First-principles data

compound  symmetry  system  functional  mean atomic volume [Å3/atom]  observed
ScSe  P63/mmc, #194  -  PBEsol  19.9  ScSe (Fm-3m): volume = 20.09 Å³/atom (diffraction)
AgFe2IO6  R3, #146  -  PBEsol  12.0  -
NaBaSF  P4/nmm, #129  -  N12  22.0  -
Ca2PdSi  Amm2, #38  -  PBEsol  24.1  -
CoPt4Ni  P4/mmm  +0.75% uniaxial strain along [100]  EAM (force field)  13.5  -
Hf6N2O  P-31m, #162  -  MACE-MPA-0 (machine-learned potential)  15.4  -
RbCaSb  P4/nmm, #129  -  PET-OMat-S+D3(BJ) (machine-learned potential)  39.5  -
InBSb2  P-4m2, #115  +1% uniaxial strain along [100]  HSE12s  25.6  -
Ca2AsPS6  R3, #146  +1% biaxial strain in the (0001) plane  vdW-DF3-opt2  24.3  -
Nb2Ru3  I4/mmm  -  r2SCAN+D3(BJ)-ATM  15.5  -
InGa6As5Sb2  Imm2, #44  +2% biaxial strain in the (001) plane  r2SCAN  25.8  -
tetragonal MoB  -  -  HSE06  10.1  volume = 10.23 Å³/atom (diffraction)
chalcopyrite CuInTe2  -  -1.5% biaxial strain in the (110) plane  r2SCAN  29.8  unstrained CuInTe2 (I-42d): volume = 29.33 Å³/atom (diffraction)
AlGa3S4F4  P3m1, #156  -  LDA  18.0  -
NaKSe  R-3m, #166  -  LDA  31.3  NaKSe (Pnma): volume = 28.00 Å³/atom (diffraction)
YIn2AlN4  Pm  -  SevenNet-l3i5 (machine-learned potential)  15.0  -
LaOs2Si2  I4/mmm, #139  -  HISS  17.7  -
Rh3Cu6In2Sn  C2/m  -  HSE06  14.4  -
Ni5Tl  Cmmm  -  BLYP  13.3  -
WAlO4  C2/m, #12  +0.5% biaxial strain in the (010) plane  HSE06  9.9  unstrained WAlO4 (C2/m): volume = 9.78 Å³/atom (diffraction)
SnGe12Si3  P3m1, #156  -  LDA  22.0  -
Mg2C3  Pnnm, #58  -1.2% biaxial strain in the (001) plane  BEEF-vdW  12.6  -
Zr3NiAuCuAl3  P-6, #174  -  EAM (force field)  17.7  -
CrB4  Immm  +1.6% uniaxial strain along [100]  LDA  7.3  unstrained CrB4 (Immm): volume = 7.45 Å³/atom (diffraction)